Simulation summary

With GW (G0W0 from PBE), we obtain for ordered Sn₀.₅Ge₀.₅O₂ [Cmmm, orthorhombic] ((001) plane strained biaxially by -0.5%) a calculated Eg^dir of 2.715 eV.

Calculations on an atomically thin sheet of MgI₂ with HSE06 yield a calculated Eg^dir of 5.285 eV.

Calculations on SbFeO₃ [R3c, rhombohedral] ((0001)-layered antiferromagnetic order) with LAK yield a calculated Eg^dir of 1.793 eV.

With HSE06@PBE, we obtain for Na₂LiAg₂F₅ [Imm2, orthorhombic] (pressure: 12 GPa) a calculated Eg^dir of 3.385 eV.

Calculations on CdZnGeO4 [Imma] (+1.5% biaxial strain in the (010) plane, other dimensions held) with PBE yield a calculated Eg^dir of 0.916 eV.

Calculations on an atomically thin sheet of ordered W₀.₅Mo₀.₅Se₂ with PBE0@PBE yield a calculated Eg^dir of 2.678 eV.

With HSE03, we obtain for ordered Ga₀.₅Sc₀.₅N [P4/mmm, tetragonal] a calculated Eg^dir of 1.312 eV.

Calculations on a sheet of Bi2Te3 with rSCAN yield a calculated Eg^dir of 1.449 eV.

Calculations on HfCl₄ [P2/c, monoclinic] (ε_[001] = -1%, uniaxial) with HSE06@PBE yield a calculated Eg^dir of 5.417 eV.

With HSE06@PBE, we obtain for ferroelectric LiNbO₃ [R3c, rhombohedral] ((0001) plane strained biaxially by +3%) a calculated Eg^dir of 5.395 eV. When unstrained LiNbO3 (R3c) is measured, the smallest direct gap is 4.3 eV (single crystal, 298 K, direct transition).

Calculations on ordered Sn₀.₅Ge₂.₅N₄ [R3̄m, rhombohedral] (pressure: 2 GPa) with HSE06@PBE yield a calculated Eg^dir of 2.869 eV.

With GW (G0W0 from PBE), we obtain for half-Heusler HfNiSi ((001) plane strained biaxially by -3%) a calculated Eg^dir of 1.662 eV.

Calculations on ordered W₀.₅Mo₀.₅Te₂ [P6̄m2, hexagonal] (pressure: 2 GPa) with GW (G0W0 from PBEsol) yield a calculated Eg^dir of 1.248 eV.

Calculations on ScInAlN₃ [I4mm, tetragonal] with HSE06 yield a calculated Eg^dir of 2.149 eV.

With HSEsol, we obtain for Al4TeSe2S [P3m1] a calculated Eg^dir of 2.094 eV.

With HSE06, we obtain for vacancy-ordered double perovskite Cs₂SnI₆ a calculated Eg^dir of 0.707 eV.

Calculations on ordered Sn₀.₂₅Si₀.₇₅ [P4̄m2, tetragonal] ((110) plane strained biaxially by +1%) with PBEsol (remark: doubtful: the gap is so narrow that the bands may be crossed or inverted) yield a calculated Eg^dir of 0.383 eV.

With HSEsol, we obtain for InNbO₄ [Cmmm, orthorhombic] a calculated Eg^dir of 3.499 eV.

With GFN1-xTB (tight binding), we obtain for Ag₃CuBr₄ [R3̄m, rhombohedral] a calculated Eg^dir of 1.288 eV.

With HSE06@PBE, we obtain for Cs₂ZrWCl₆ [P3̄m1, trigonal] a calculated Eg^dir of 0.976 eV.

Calculations on ordered Sr₀.₅Ba₀.₅ZrO₃ [Pmm2, orthorhombic] with PBE yield a calculated Eg^dir of 3.567 eV.

With HSE06@PBE, we obtain for AlPO₄ [P2₁, monoclinic] ((010) plane strained biaxially by -3%) a calculated Eg^dir of 7.403 eV.

Calculations on InAlO3 [R32] (+2% biaxial strain in the (10-10) plane, other dimensions held) with rSCAN yield a calculated Eg^dir of 3.208 eV.

Calculations on PbS [Cmcm, orthorhombic] with HSE06@PBE (remark: doubtful) yield a calculated Eg^dir of 1.549 eV. When PbS (rocksalt, Fm-3m) is measured, the smallest direct gap is 0.41 eV (300 K, direct).

With HSE06, we obtain for NaNbO₃ [R3m, rhombohedral] a calculated Eg^dir of 4.957 eV. Experimentally, NaNbO3 (Pbcm) has a smallest direct gap of 4.45 eV (295 K, spectroscopic ellipsometry).

With r2SCAN, we obtain for SnSi3CGe3 [Cm] a calculated Eg^dir of 0.420 eV.

With LDA, we obtain for ordered Mo₀.₅W₀.₅S₂ [P3̄m1, trigonal] a calculated Eg^dir of 1.557 eV. In the lab, Mo0.5W0.5S2 (alloy, 2H, P63/mmc) shows a smallest direct gap of 1.94 eV (80 K, reflectance spectroscopy).

Calculations on chalcopyrite-type NaPN₂ ((001) plane strained biaxially by -2.4%) with GLLB-SC yield a calculated Eg^dir of 7.916 eV.

Calculations on CdCl₂ [R3̄m, rhombohedral] (lattice parameters set to CdBr₂ values) with r2SCAN+rVV10 yield a calculated Eg^dir of 4.159 eV. When unstrained CdCl2 (R-3m) is measured, the band gap is 6.4 eV (single crystal, near-normal-incidence reflectance).

Calculations on ordered Zr₀.₅Ti₀.₅S₂ [P2/c, monoclinic] with r2SCAN yield a calculated Eg^dir of 0.457 eV.

Calculations on MgInAlO₄ [R3m, rhombohedral] (ε_[11̄00] = +1%, uniaxial) with HSE06+D4 yield a calculated Eg^dir of 4.237 eV.

Calculations on Rb₂SnF₆ [P3̄m1, trigonal] with PBEsol yield a calculated Eg^dir of 5.358 eV.